We ran DFT (r2SCAN) on PtPdAgSb (#216) and found that its density of electronic states g(E) within roughly 0.2 eV on either side of the Fermi level is 0.382 states/eV per atom and its avg. Fermi velocity vF is 7.661 10⁵ m/s.
When Nd₃SrN (#221) is calculated with LDA+U, the density of electronic states g(E) within roughly 0.2 eV on either side of the Fermi level is 1.179 states/eV per atom, the spin polarisation in the vicinity of the Fermi level is -12.30 % and the maximum site-projected spin moment is 3.016 Bohr magnetons.
We ran r2SCAN+SOC on Cs₂KPdCl₅F (#8) (on the lattice of Rb2KPdCl5F) (remark: doubtful: the average over energy may be far from the value at the Fermi level itself, and can even change the other way) and found that its density of electronic states g(E) within roughly 0.2 eV on either side of the Fermi level is 0.517 states/eV per atom.
When Pd₃In (#221) (+1.5% biaxial strain in the (111) plane) is calculated with OFR2, the density of electronic states g(E) within roughly 0.2 eV on either side of the Fermi level is 0.815 states/eV per atom, the avg. Fermi velocity vF is 3.524 10⁵ m/s, the elastic strain energy is 5.576 meV per atom and the average in-plane stress (tensile positive) is 3.691 GPa.
When SrCaPt₂Ga (#44) (-1.5% biaxial strain in the (010) plane, other dimensions held) is calculated with hybrid DFT (HSE06), the density of electronic states g(E) within roughly 0.2 eV on either side of the Fermi level is 0.281 states/eV per atom, the elastic strain energy is 5.801 meV per atom and the average in-plane stress (tensile positive) is -2.796 GPa.
We ran HSE12 on Ti₃VC₂Sb₂ (#156) and found that its density of electronic states g(E) within roughly 0.2 eV on either side of the Fermi level is 0.350 states/eV per atom.
When La2PtCuGe2 (P-6m2) is calculated with hybrid DFT (HSE06), the density of electronic states g(E) within roughly 0.2 eV on either side of the Fermi level is 0.444 states/eV per atom, the Voigt–Reuss–Hill shear modulus is 41.04 GPa, the Hill Young's modulus EH is 106.7 GPa, the elastic stiffness c11 is 165.1 GPa, the elastic stiffness c12 is 88.62 GPa and the elastic stiffness c13 is 49.45 GPa.
When MgYIr₂Ga₂ (#164) is calculated with r2SCAN+D3(BJ)-ATM+SOC, the density of electronic states g(E) within roughly 0.2 eV on either side of the Fermi level is 0.233 states/eV per atom.
We ran WC on MAX-phase niobium gallium carbide and found that its density of electronic states g(E) within roughly 0.2 eV on either side of the Fermi level is 0.440 states/eV per atom.
We ran rVV10 on VS2 (P63mc) and found that its density of electronic states g(E) within roughly 0.2 eV on either side of the Fermi level is 0.577 states/eV per atom, its spin polarisation in the vicinity of the Fermi level is 3.48 % and its maximum site-projected spin moment is 0.496 Bohr magnetons.
When Cu8Al (I4/mmm) is calculated with PBEsol+SOC, the density of electronic states g(E) within roughly 0.2 eV on either side of the Fermi level is 0.309 states/eV per atom.
We ran HSEsol on Mg3Sc3Zn2Al (P-62m) (remark: doubtful) and found that its density of electronic states g(E) within roughly 0.2 eV on either side of the Fermi level is 0.515 states/eV per atom.
We ran hybrid DFT (HSE06) on YPdZnGa₂ (#119) and found that its density of electronic states g(E) within roughly 0.2 eV on either side of the Fermi level is 0.408 states/eV per atom.
When AgSn₂ (#225) (+1.6% biaxial strain in the (111) plane, other dimensions held) is calculated with DFT (r2SCAN) (remark: doubtful), the density of electronic states g(E) within roughly 0.2 eV on either side of the Fermi level is 0.512 states/eV per atom and the avg. Fermi velocity vF is 10.66 10⁵ m/s.
We ran hybrid DFT (HSE06) on Y3As2Bi (P-3m1) (+1.6% biaxial strain in the (0001) plane) and found that its density of electronic states g(E) within roughly 0.2 eV on either side of the Fermi level is 0.116 states/eV per atom, its elastic strain energy is 4.854 meV per atom and its average in-plane stress (tensile positive) is 1.836 GPa.
We ran SCAN+rVV10 on Y₂BiO₂ (#139) and found that its density of electronic states g(E) within roughly 0.2 eV on either side of the Fermi level is 0.114 states/eV per atom.
We ran hybrid DFT (HSE06) on PdSn₂ (#58) and found that its density of electronic states g(E) within roughly 0.2 eV on either side of the Fermi level is 0.350 states/eV per atom.
When SnCo3Ge2 (P6/mmm) is calculated with hybrid DFT (HSE06), the density of electronic states g(E) within roughly 0.2 eV on either side of the Fermi level is 0.236 states/eV per atom.
When MnNi₂Zn₄ (#166) is calculated with PBEsol+SOC, the density of electronic states g(E) within roughly 0.2 eV on either side of the Fermi level is 0.524 states/eV per atom, the maximum site-projected spin moment is 3.392 Bohr magnetons and the magnitude of the largest atomic orbital magnetic moment is 0.015 Bohr magnetons.
When BaTi2P2 (I4/mmm) is calculated with r2SCAN+SOC, the density of electronic states g(E) within roughly 0.2 eV on either side of the Fermi level is 0.793 states/eV per atom.
When MoVB₄ (#191) is calculated with DFT (r2SCAN), the density of electronic states g(E) within roughly 0.2 eV on either side of the Fermi level is 0.381 states/eV per atom, the orientationally averaged unscreened plasma frequency is 6.815 eV, the in-plane Drude plasma frequency is 6.510 eV, the Drude ħω_p (c-axis component) is 7.388 eV, the (ρλ)_avg over directions is 6.814 10⁻¹⁶ Ω m² and the ρ0λ within the basal plane is 7.399 10⁻¹⁶ Ω m².
We ran mBEEF on ordered Sr₀.₅Ca₀.₅AgAuSi₂ (#21) (on the lattice of SrCaAg2Cu2Si4) and found that its density of electronic states g(E) within roughly 0.2 eV on either side of the Fermi level is 0.250 states/eV per atom.
When LaNi₂Ga₂ (#139) (on the lattice of LaAg2Ga2) is calculated with revTPSS, the density of electronic states g(E) within roughly 0.2 eV on either side of the Fermi level is 0.825 states/eV per atom.
When Ti₄Cr (#87) (on the lattice of V4Cr) is calculated with DFT (PBEsol), the density of electronic states g(E) within roughly 0.2 eV on either side of the Fermi level is 1.184 states/eV per atom.
When CoTe₅ (#10) (at 1 GPa) is calculated with BEEF-vdW, the density of electronic states g(E) within roughly 0.2 eV on either side of the Fermi level is 0.568 states/eV per atom.
When ordered Cs₀.₅K₀.₅GaPb (#99) is calculated with hybrid DFT (HSE06) (remark: doubtful: it relaxed to a cell whose proportions differ from the given one's by over 8%), the density of electronic states g(E) within roughly 0.2 eV on either side of the Fermi level is 0.176 states/eV per atom.
When InSnSb (#186) is calculated with DFT (LDA) (remark: doubtful), the density of electronic states g(E) within roughly 0.2 eV on either side of the Fermi level is 0.414 states/eV per atom.
When Pd5Cu (P-62m) is calculated with hybrid DFT (HSE06) (remark: doubtful), the density of electronic states g(E) within roughly 0.2 eV on either side of the Fermi level is 1.313 states/eV per atom.
When Fe3Ge (Pm-3m) is calculated with BLYP, the density of electronic states g(E) within roughly 0.2 eV on either side of the Fermi level is 0.848 states/eV per atom, the avg. Fermi velocity vF is 2.491 10⁵ m/s, the spin polarisation in the vicinity of the Fermi level is -43.19 % and the maximum site-projected spin moment is 2.204 Bohr magnetons. Experimentally, it has an ordered moment of 2.2 μB (for Fe, magnetization and Mossbauer spectroscopy).
We ran DFT (r2SCAN) on Ru₃CuAl₂ (#123) and found that its density of electronic states g(E) within roughly 0.2 eV on either side of the Fermi level is 1.070 states/eV per atom, its orientationally averaged unscreened plasma frequency is 6.119 eV, its in-plane Drude plasma frequency is 6.658 eV, its Drude ħω_p (c-axis component) is 4.865 eV, its (ρλ)_avg over directions is 6.096 10⁻¹⁶ Ω m² and its ρ0λ within the basal plane is 5.281 10⁻¹⁶ Ω m².
When Mg6CdZn (I4/mmm) is calculated with mBEEF, the density of electronic states g(E) within roughly 0.2 eV on either side of the Fermi level is 0.364 states/eV per atom.
We ran DFT (PBEsol) on Y₂AuGe (#38) and found that its density of electronic states g(E) within roughly 0.2 eV on either side of the Fermi level is 0.517 states/eV per atom, its avg. Fermi velocity vF is 3.357 10⁵ m/s, its Voigt–Reuss–Hill shear modulus is 46.16 GPa, its Hill Young's modulus EH is 118.0 GPa, its Poisson's ratio (Voigt–Reuss–Hill average) is 0.278 and its longitudinal wave velocity of the polycrystalline aggregate is 4.310 km s⁻¹.